Calculated properties

* MnGeO₃ ilmenite: HSE06 computed min. direct gap 3.631 eV, largest local spin magnetic moment μ_spin 4.566 μ_B [measured: ordered moment = 4.6 μB (for Mn, at 4.2 K, by neutron diffraction, on a powder)]
* NbRu2Al (space group Fm-3m): r2SCAN incompressibility 247 GPa
* VWGe2Si2 (space group Amm2): r2SCAN+SOC (remark: doubtful: it includes the strain energy of another functional's geometry) formation energy -0.13 eV/atom
* RuLaSi (space group P4/nmm), -4.5% (001) biaxial strain, out-of-plane dimension fixed: PBEsol lowest optical phonon frequency at Γ (imaginary shown as negative) 103.3 cm^-1
* GeSe₂O₆ (space group P2₁/c), lattice parameters set to TiSe₂O₆ values: PBE computed electronic band gap 2.57 eV [measured: unstrained GeSe2O6 (P21/c): band gap = 5.27 eV (powder, optical diffuse reflectance)]
* Ta₂YLaO₈ (space group P2), +0.5% axial strain in the [010] direction: PBE reciprocal of the direction-averaged inverse hole effective mass 2.343 m_e
* NbScGe₄ (space group F222): PET-OMAD-S (machine-learned potential) (remark: without LO-TO splitting) highest phonon wavenumber at q = 0 (without LO–TO splitting) 311 cm^-1
* chalcopyrite InCuTe₂, +1.5% (100) biaxial strain: PBEsol E_strain 2.179 meV per atom, mean in-plane stress σ_∥ (positive = tensile) 0.811 GPa
* spinel Cr₂ZnS₄ (space group Fd3̄m): MACE-MPA-0 (machine-learned potential) average volume per atom 18.2 Å³/atom [measured: volume = 17.72 Å³/atom (diffraction)]
* NbTaAsP (space group Pmm2), -0.8% axial strain in the [010] direction: PBEsol (remark: doubtful) electronic density of states near the Fermi level (within about 0.2 eV) 0.144 states/eV per atom
* ordered Ta₀.₅Nb₀.₅P (space group Imm2), +0.5% axial strain in the [100] direction: PBE average volume per atom 16.0 Å³/atom
* Ru₂Mg₃ (space group P4₁32): PBE a-axis length 6.951 Å, mass per unit volume 5.440 g cm⁻³, average nearest-neighbor distance 2.712 Å, shortest bond length from Ru to its first coordination sphere 2.553 Å, longest center-to-vertex distance in the Ru coordination polyhedron 2.974 Å [measured: a = 6.935 Å (293 K, diffraction)]
* ordered SnS₀.₅Te₀.₅ (space group Pm): LDA average volume per atom 28.3 Å³/atom
* Mo₃HfN₄ (space group P3̄m1), -4.5% (0001) biaxial strain: PBEsol computed electronic band gap 0.00 eV
* GaBaGeH (space group P3m1): PBEsol incompressibility 49 GPa
* Li2SbNbO6 (space group R-3), +1.5% uniaxial strain along [0001]: GW (G0W0@PBE) computed electronic band gap 4.40 eV
* Ge3Sn (space group P3m1): PBE formation energy 0.06 eV/atom
* WSSe (space group R3m): vdW-DF-C09 average volume per atom 18.7 Å³/atom
* CuCsI₃ (space group P6₃/mmc): PBEsol+D3(BJ) (remark: doubtful: it includes the strain energy of another functional's geometry) formation energy -0.95 eV/atom
* BiInSr (space group P6₃/mmc): LAK (remark: doubtful: it includes the strain energy of another functional's geometry) formation energy -0.46 eV/atom
* TaNb₂VO₈ (space group P2/m): PBE (remark: doubtful) unit-cell parameter b 2.997 Å
* Ni₂Fe₃ (space group P4/mmm), +1.5% (100) biaxial strain, out-of-plane dimension fixed: PET-OMat-S (machine-learned potential) E_strain 6.812 meV per atom, mean in-plane stress σ_∥ (positive = tensile) 6.236 GPa
* orthorhombic PtSi, -1.2% (001) biaxial strain: SevenNet-l3i5 (machine-learned potential) E_strain 2.080 meV per atom, mean in-plane stress σ_∥ (positive = tensile) -1.838 GPa
* CoNi3Al4 (space group Im-3m), +1% biaxial strain in the (001) plane: SevenNet-0 (machine-learned potential) E_strain 0.742 meV per atom, mean in-plane stress σ_∥ (positive = tensile) 1.029 GPa
* Sn2Si6C7Ge (space group P3m1): PBE a-axis length 3.287 Å, c-axis lattice parameter 22.26 Å, mass per unit volume 4.486 g cm⁻³, average nearest-neighbor distance 1.972 Å, shortest bond length from Ge to its first coordination sphere 2.307 Å, longest center-to-vertex distance in the Ge coordination polyhedron 2.412 Å
* GaIn₃TeSe₃ (space group Pm), -2.25% (001) biaxial strain, out-of-plane dimension fixed: r2SCAN+D3(BJ) electron effective mass 0.14 m_e
* MnInBr₃ (space group R3m): PBEsol (remark: not the ground state) elastic modulus C44 11.86 GPa, largest local spin magnetic moment μ_spin 4.300 μ_B, Poisson's ratio ν_H in the Hill approximation 0.311, longitudinal wave speed c_L in a polycrystal 3.074 km/s, transverse elastic wave velocity in the polycrystal 1.610 km/s, θ_D from the mean sound velocity 174.4 K
* ZrTaNb2N4 (space group P3m1), -1.2% biaxial strain in the (0001) plane: LDA electronic density of states near the Fermi level (within about 0.2 eV) 0.188 states/eV per atom, E_strain 7.213 meV per atom, mean in-plane stress σ_∥ (positive = tensile) -9.326 GPa
* CrNaTe₂ (space group R3̄m): LDA (remark: doubtful: the gap is so narrow that the bands may be crossed or inverted) computed electronic band gap 0.12 eV
* ordered Hf₀.₂₅Zr₀.₇₅O₂ (space group P4̄m2): PBE average volume per atom 11.5 Å³/atom
* LiPtAgGa (space group F-43m): MACE-MPA-0 (machine-learned potential) G_VRH 12.93 GPa, isotropic Young's modulus in the Voigt–Reuss–Hill (VRH) scheme 37.14 GPa, elastic modulus C11 99.64 GPa, elastic modulus C12 96.90 GPa, elastic modulus C44 36.76 GPa, Poisson's ratio ν_H in the Hill approximation 0.437
* ordered TaSi₀.₅Ge₀.₅ (space group Pmmm): r2SCAN formation energy -0.13 eV/atom